At the r2SCAN level, Ba₅O₁₃As₃ [P6₃/m] (remark: without LO-TO splitting) shows a highest-frequency Γ mode without LO–TO splitting of 847 1/cm.
According to r2SCAN, PdTb₂Sb₄ [P4̄m2] has an E_f of -0.89 eV atom⁻¹.
According to the Boltzmann equation for a metal (r²SCAN, scaled by Ziman's formula, with PBEsol's spin-orbit correction), Hf₄N₅ [I4/m] has a r2SCAN Ziman electron-phonon resistivity at 77 K, SOC-corrected where applicable of 8.94 uOhm cm.
According to r²SCAN, from the Fermi surface, PdBaGe [P2₁3] has a mean plasma frequency of 2.15 eV.
According to HSE06, orthorhombic CrAg₂O₄ has a calculated bandgap of 2.93 eV. In experiments on it, the band gap is 1.74 eV (orthorhombic, powder, UV-vis diffuse reflectance).
According to isotropic Eliashberg theory in r²SCAN, Zn₅La [P6/mmm] has a r2SCAN superconducting transition temperature from isotropic Eliashberg theory including any spin-orbit correction of 1.3 K.
At the HSE06 level, Sn₃Se₄ [Pbam] shows a calculated bandgap of 0.08 eV.
At the r2SCAN level, Ga₂Pt₃Na [P6/mmm] shows a G of 63 GPa and a Young's modulus of elasticity of 163 GPa.
According to r²SCAN+rVV10, Ag₃PS₄ [Pmn2₁] has a compression modulus of 54 GPa.
At the r2SCAN level, V₅S₈ [C2/m] shows a volumetric mass density of 3.76 g/cc, an energy relative to the most stable decomposition products of -21 meV/atom and a cohesive energy of the solid of 4.81 eV atom⁻¹. As measured, it has a density of 3.9 g/cm³ (single crystal, F2/m setting, measured density).
At the r2SCAN level, Pb₃La₇O₂ [Cmmm] shows an E_f of -1.47 eV atom⁻¹.
At the r²SCAN+rVV10 level, In₅GeSb₃Te [P1] shows a cell volume per atom of 33.7 A^3/atom.